| Compound | Space group | Case | Functional | Remark | Result | experimental value |
|---|---|---|---|---|---|---|
| Mo2RuIr5Al4 | I4/mmm, #139 | +1.6% uniaxial strain along [100] | PBEsol | - | lowest zone-centre optic mode frequency (negative when imaginary) 99.13 cm⁻¹ | - |
| MnCoP4 | P2/m, #10 | - | PBEsol+SOC | - | magnetization M 0.12 μ_B/atom | - |
| AgGa4AlSe8 | P-42m, #111 | - | HSE06 | - | lattice parameter a 5.487 Å; c-axis lattice parameter 11.78 Å; density 4.893 g/cm³; average distance from each atom to its closest neighbor 2.415 Å | - |
| Ga2Al3N5 | Imm2 | at 10 GPa | HSE06 | - | computed electronic band gap 4.52 eV | Ga2Al3N5 (alloy, P63mc): band gap 5.0 eV (film, 10 K, band-edge photoluminescence peak) |
| ScIn2AlN4 | Cmmm, #65 | -3% uniaxial strain along [001] | r2SCAN | - | first-shell N bond distance (max.) 2.397 Å; mean lateral strain ε_lat 0.701 % | - |
| BaPdAgGa | R3m, #160 | - | r2SCAN | - | bulk resistivity × MFP, basal plane 10.23 10⁻¹⁶ Ω m²; ρλ product along [001] 51.78 10⁻¹⁶ Ω m² | - |
| NbTa2Mo3 | Amm2 | on the lattice of NbW2Mo3 | HSE06 | - | DOS near EF (about ±0.2 eV) 0.538 states/eV per atom | - |
| KTlTeSe4 | Cm, #8 | +0.8% biaxial strain in the (001) plane | MN12-SX | - | computed lowest direct band-gap energy E_dir 1.697 eV | - |
| CsTiO6Cl | P312, #149 | +1.2% biaxial strain in the (0001) plane | r2SCAN | - | lowest zone-centre optic mode frequency (negative when imaginary) 59.73 cm⁻¹; relative permittivity εr (electronic contribution, averaged over directions) 3.640; isotropically averaged refractive index n(λ → ∞) 1.908 | - |
| CaMg5Sb4 | P-3m1, #164 | - | HSEsol | - | computed lowest direct band-gap energy E_dir 1.837 eV | - |
| ScHfSb | P4/nmm, #129 | - | r2SCAN | - | ρλ product along [001] 37.89 10⁻¹⁶ Ω m² | - |
| TaZnSi2 | P4/mmm, #123 | on the lattice of TaZnAl2 | PBEsol | - | ρλ product along [001] 6.083 10⁻¹⁶ Ω m² | - |
| B19 WIr | Pmma, #51 | -1.5% biaxial strain in the (010) plane | HSE06 | - | computed electronic band gap 0.00 eV | - |
| ordered Al1.5Ga0.5O3 | Cm, #8 | - | PET-OMAD-S (machine-learned potential) | - | modulus of rigidity (Hill average) 95.41 GPa; E_VRH 243.1 GPa; largest normal-mode wavenumber at the simulation cell's Brillouin-zone center 793.4 cm⁻¹; ΔH_mix relative to Ga2O3 (C2/m) and Al2O3 (C2/m) 15.75 meV per atom; Poisson's ratio νH in the Hill approximation 0.274; polycrystalline P-wave velocity 8.548 km s⁻¹ | - |
| Rb2SeCl4IBr | I4mm, #107 | +2.4% biaxial strain in the (110) plane | r2SCAN | - | out-of-plane strain ε⊥ for the (110) orientation -2.086 % | - |
| YScGaN3 | P3m1, #156 | - | TASK | - | harmonic average of the effective mass of holes over crystal directions 0.707 m_e | - |
| BaSr2TiSn2O9 | P3m1, #156 | - | PBEsol | - | enthalpy of formation -2.61 eV atom⁻¹ | - |
| Lu4Te3SeS3 | C2, #5 | - | r2SCAN+SOC | - | enthalpy of formation -1.83 eV atom⁻¹ | - |
| RbBeAs | P-6m2 | - | HSE06 | without LO-TO splitting | highest optical phonon frequency at Γ 538 cm⁻¹ | - |
| Ba2AgCu | R3m | - | MACE-MPA-0 (machine-learned potential) | - | volume 40.6 Å³/atom | - |
| K2CdSnS3Se | Cm | - | optB86b-vdW | doubtful: it includes the strain energy of another functional's geometry | enthalpy of formation -0.89 eV atom⁻¹ | - |
| CdZn4S4Se | R3m, #160 | - | Stillinger-Weber (force field) | - | lowest zone-centre optic mode frequency (negative when imaginary) 46.14 cm⁻¹ | - |
| HfGeO4 | P-421m, #113 | - | r2SCAN+rVV10 | - | enthalpy of formation -2.77 eV atom⁻¹ | - |
| CuAgIn2Se2Te2 | P1, #1 | - | PBEsol | - | enthalpy of formation -0.29 eV atom⁻¹ | - |
| SrCaPt2Zn | Imm2, #44 | - | HSE06 | without LO-TO splitting | highest optical phonon frequency at Γ 192 cm⁻¹ | - |
| ordered Mg0.75Cd0.25O | P4/mmm, #123 | - | HSE06 | - | computed electronic band gap 2.87 eV | - |
| BeNa2SnS4 | I-4, #82 | - | HSE06 | - | computed electronic band gap 3.45 eV | - |
| KAcSeTe | R3m, #160 | - | r2SCAN+D3(BJ) | - | computed electronic band gap 2.39 eV | - |
| Bi-IV | - | - | LDA | - | DOS near EF (about ±0.4 eV) 0.544 states/eV per atom | - |
| L12 CrNi3 | Pm-3m, #221 | - | MACE-MPA-0 (machine-learned potential) | - | largest normal-mode wavenumber at the simulation cell's Brillouin-zone center 292.6 cm⁻¹ | - |
| alpha-FeSi2 | - | - | r2SCAN | - | lowest zone-centre optic mode frequency (negative when imaginary) 240.3 cm⁻¹ | - |
| SrS3 | Aea2, #41 | - | HSE06 | without LO-TO splitting | highest optical phonon frequency at Γ 513 cm⁻¹ | - |